According to HSE06, Ba1 Ca1 Cu1 Ge3 Zn4 in P-4m2, no. 115 ((001) in-plane biaxial strain of -3%) has an average DOS within approximately ±0.4 eV of the Fermi level of 0.242 states/eV per atom, a ΔE vs. the undeformed cell of 12.16 meV/atom and a direction-averaged in-plane stress σ$_{ip}$ (positive for tension) of -3.545 GPa.
According to PBEsol, Ta$_{2}$RuCo in P4/mmm, No. 123 (at 4 gigapascals) has an average DOS within approximately ±0.4 eV of the Fermi level of 0.934 states/eV per atom and a largest local spin magnetic moment μ$_{spin}$ of 1.107 μB.
At the PBEsol level, LaEu$_{2}$Al$_{6}$Ge$_{6}$ in P$\bar{3}$1m, No. 162 shows an average DOS within approximately ±0.4 eV of the Fermi level of 0.981 states/eV per atom, a spin polarisation of the electronic states near the Fermi level of 78.99 % and a largest local spin magnetic moment μ$_{spin}$ of 6.527 μB.
At the r2SCAN level, α-Ti$_{3}$AlC$_{2}$ ((11$\bar{2}$0)-plane biaxial strain: -3%) shows an average DOS within approximately ±0.4 eV of the Fermi level of 0.285 states/eV per atom, a ΔE vs. the undeformed cell of 29.31 meV/atom and a direction-averaged in-plane stress σ$_{ip}$ (positive for tension) of -12.93 GPa.
At the rev-vdW-DF2 level, TiReS$_{4}$ in P$\bar{3}$m1, No. 164 shows an average DOS within approximately ±0.4 eV of the Fermi level of 0.645 states/eV per atom, a spin polarisation of the electronic states near the Fermi level of 5.51 % and a largest local spin magnetic moment μ$_{spin}$ of 0.281 μB.
According to PBEsol, Zr$_{3}$PO in R$\bar{3}$, No. 148 (R$\bar{3}$ ordered phase, 62% dissimilar pairs) has an average DOS within approximately ±0.4 eV of the Fermi level of 0.540 states/eV per atom and a total energy with respect to the R$\bar{3}$ configuration with 25% unlike-atom pairs of 50.03 meV/atom.
According to PBEsol, La$_{3}$Rh$_{4}$Ge$_{4}$ in Immm, No. 71 ((001)-plane biaxial strain: +1.5%) has an average DOS within approximately ±0.4 eV of the Fermi level of 0.602 states/eV per atom, a ΔE vs. the undeformed cell of 4.698 meV/atom and a direction-averaged in-plane stress σ$_{ip}$ (positive for tension) of 2.474 GPa.
At the r2SCAN level, MnPd2Al4 in R-3m (spins alternating (10-11) planes) shows an average DOS within approximately ±0.4 eV of the Fermi level of 0.379 states/eV per atom and a largest local spin magnetic moment μ$_{spin}$ of 3.089 μB.
According to r2SCAN, PuB12 in Fm-3m (+3% uniaxial strain along [001], other dimensions held) has an average DOS within approximately ±0.4 eV of the Fermi level of 0.166 states/eV per atom, a spin polarisation of the electronic states near the Fermi level of 25.39 %, a largest local spin magnetic moment μ$_{spin}$ of 4.565 μB, a ΔE vs. the undeformed cell of 9.752 meV/atom and an axial stress under uniaxial loading (tensile positive) of 13.02 GPa.
According to HSE06, W$_{6}$Os$_{7}$ in R$\bar{3}$m, No. 166 (with the lattice vectors of W$_{6}$Fe$_{7}$) has an average DOS within approximately ±0.4 eV of the Fermi level of 0.520 states/eV per atom.
At the HSE06 level, Cu$_{2}$PtNiAl$_{4}$ in Imma, No. 74 shows an average DOS within approximately ±0.4 eV of the Fermi level of 0.191 states/eV per atom.
According to LDA, SnMo$_{3}$S$_{6}$Te$_{2}$ in P3m1, No. 156 has an average DOS within approximately ±0.4 eV of the Fermi level of 0.117 states/eV per atom.
According to r2SCAN, HfMo$_{6}$P$_{4}$ in P$\bar{6}$m2, No. 187 has an average DOS within approximately ±0.4 eV of the Fermi level of 0.624 states/eV per atom.
At the HSE06 level, SiTe$_{2}$ in Pa$\bar{3}$, No. 205 (uniaxial strain ε = -0.8% along [111]) shows an average DOS within approximately ±0.4 eV of the Fermi level of 0.467 states/eV per atom.
At the OFR2 level, Ga$_{3}$Al$_{4}$N$_{3}$As$_{4}$ in Imm2, No. 44 shows an average DOS within approximately ±0.4 eV of the Fermi level of 0.119 states/eV per atom.
At the r2SCAN level, Pt$_{10}$NiPd in C2/m, No. 12 shows an average DOS within approximately ±0.4 eV of the Fermi level of 0.993 states/eV per atom, a spin polarisation of the electronic states near the Fermi level of -1.07 % and a largest local spin magnetic moment μ$_{spin}$ of 1.095 μB.
According to r2SCAN, Fe$_{2}$Rh$_{5}$Cu in I4/mmm, No. 139 has an average DOS within approximately ±0.4 eV of the Fermi level of 1.083 states/eV per atom and a largest local spin magnetic moment μ$_{spin}$ of 3.289 μB.
According to r2SCAN-L, IrSb$_{3}$Se$_{3}$S$_{5}$ in Cm, No. 8 has an average DOS within approximately ±0.4 eV of the Fermi level of 0.413 states/eV per atom.
According to PBEsol, ZrMn2Zn3 in P4/mmm (-2% biaxial strain in the (001) plane) has an average DOS within approximately ±0.4 eV of the Fermi level of 0.669 states/eV per atom, a largest local spin magnetic moment μ$_{spin}$ of 3.221 μB, a ΔE vs. the undeformed cell of 2.284 meV/atom and a direction-averaged in-plane stress σ$_{ip}$ (positive for tension) of -1.357 GPa.
According to r2SCAN+D4, Ga$_{2}$SbPAs$_{2}$ in P3m1, No. 156 has an average DOS within approximately ±0.4 eV of the Fermi level of 0.247 states/eV per atom.
According to r2SCAN, FeZn13 in C2/m (+2.4% biaxial strain in the (001) plane) has an average DOS within approximately ±0.4 eV of the Fermi level of 0.272 states/eV per atom and a direction-averaged in-plane stress σ$_{ip}$ (positive for tension) of 3.883 GPa.
According to PBEsol, Ta$_{2}$NbW$_{8}$ in C2/m, No. 12 (at 6 gigapascals) has an average DOS within approximately ±0.4 eV of the Fermi level of 0.413 states/eV per atom.
According to PBEsol, cubic LaMn$_{7}$O$_{12}$ has an average DOS within approximately ±0.4 eV of the Fermi level of 0.440 states/eV per atom, a spin polarisation of the electronic states near the Fermi level of -21.13 % and a largest local spin magnetic moment μ$_{spin}$ of 3.766 μB. Measurements on LaMn7O12 (C2/m) find an ordered moment of 3.86 μB (for Mn, the largest, on the A-site manganese, at 1.5 K, by neutron diffraction, on a powder).
According to LDA, Sc$_{5}$Ge$_{3}$ in P6$_{3}$/mcm, No. 193 (remark: doubtful: the average over energy may be far from the value at the Fermi level itself, and can even change the other way) has an average DOS within approximately ±0.4 eV of the Fermi level of 0.714 states/eV per atom.